Calculated properties

- CoAl2 (P4/mmm), Cd substituting for Al, 1 in 16: DFT-PBEsol substitution energy E_sub 1.07 eV
- CaCu3S3 (R-3), Sc substituting for Ca, 1 in 8: DFT (LDA) (remark: doubtful: it includes the strain energy of another functional's geometry) substitution energy E_sub -0.52 eV
- ordered In0.25Ga0.75As0.5Sb0.5 (Cmm2): DFT-HSE06 formation enthalpy -0.30 eV atom⁻¹
- HfIrIn (P-62m), (10-10) surface, 15.5 Å film: DFT-PBEsol surface energy 2.00 J/m2
- WRh3 (P63/mmc), In_W, 1 in 6: DFT-PBEsol (remark: doubtful: the average over energy may be far from the value at the Fermi level itself, and can even change the other way) DOS within ~0.4 eV of E_F 0.708 states/eV per atom
- Ag6Al5 (Cm), Ge substituting for Al (next to 4 Ag and 8 Al), 1 in 15: DFT (LDA) DOS within ~0.4 eV of E_F 0.317 states/eV per atom
- FePt3 (P4/mmm), Ni_Pt (site 2 of 2), 1 in 24: HSE12 (remark: doubtful) net μ_spin per cell 4.167 Bohr magnetons
- SrCaAuAl (010) surface (Amm2), 8.7 Å film: DFT-HSE06 theoretical band gap 0.00 eV
- ordered In0.125Ga0.875P0.75Sb0.25 (Pm): r2SCANh theoretical width of the largest electronic gap close to E_F 1.224 eV, theoretical energy separation between the highest filled and lowest empty states 1.224 eV
- La2HfO5 (Cmcm), Y_La, 1 in 8: DFT-HSE06 unit-cell edge length a 4.181 Å, lattice parameter b 11.87 Å, cell parameter along the c axis 11.11 Å, average distance from the dopant site to its 6 nearest neighbors 2.312 Å, ΔV/V (per-atom volumes) -1.482 %
- Ag2Au6Sn (Imm2): DFT-r2SCAN average distance between Ag and its 12 nearest neighbours 2.948 Å
- La2Ni3IrSn4 (P-4m2), neutral V_Sn (site 1 of 3), 30-atom cell, from the pure elements: rev-vdW-DF2 (remark: doubtful: it includes the strain energy of another functional's geometry) E_form 1.94 eV
- Ba2Al3 (P-1), Sn substituting for Al (site 1 of 2), 1 in 18: DFT-PBEsol DOS within ~0.4 eV of E_F 0.620 states/eV per atom
- AlB2 (P6/mmm), Co_Al, 1 in 18: DFT-r2SCAN (remark: doubtful) substitution energy E_sub 0.00 eV
- Co4Ga3Ge (110) surface (P4/mmm), 6.0 Å film: HSE12 theoretical band gap 0.00 eV
- FeB-type LaSi (001) surface, 9.0 Å film: DFT-r2SCAN DOS within ~0.2 eV of E_F 0.781 states/eV per atom
- Ti3Zn2N (P4132), neutral V_Zn, 24-atom cell: DFT-r2SCAN DOS within ~0.4 eV of E_F 0.906 states/eV per atom
- Ga7As3Sb4 (Cm), neutral V_As (site 2 of 3), 42-atom cell: DFT-r2SCAN largest displacement of a host atom 2.446 Å
- Zn2SiO4 (R-3): HISS theoretical width of the largest electronic gap close to E_F 5.859 eV, theoretical energy separation between the highest filled and lowest empty states 5.859 eV; vs measured: band gap = 5.4 eV (willemite)
- fluorite-type AuIn2, Y_Au, 1 in 8: WC (remark: doubtful) DOS within ~0.4 eV of E_F 0.367 states/eV per atom
- cubic Mg2Si, Lu_Mg, 1 in 32: DFT-HSE06 theoretical width of the largest electronic gap close to E_F 0.656 eV, theoretical energy separation between the highest filled and lowest empty states 0.000 eV; vs measured: undoped Mg2Si (Fm-3m): band gap = 0.77 eV (extrapolated to 0 K)
- Nb10Si6C (P-31m), neutral Nb_i, 34-atom cell: r2SCAN+SOC DOS within ~0.4 eV of E_F 0.456 states/eV per atom
- Ag3Te (I4/mmm): DFT-r2SCAN unit-cell edge length a 4.334 Å, cell parameter along the c axis 17.73 Å, theoretical density 8.996 g/cm^3, average nearest-neighbor distance 2.899 Å, shortest interatomic distance 2.855 Å
- Be2Zn3SSe4 (100) surface (I-4m2), 7.6 Å film: HISS theoretical minimum vertical band gap 3.619 eV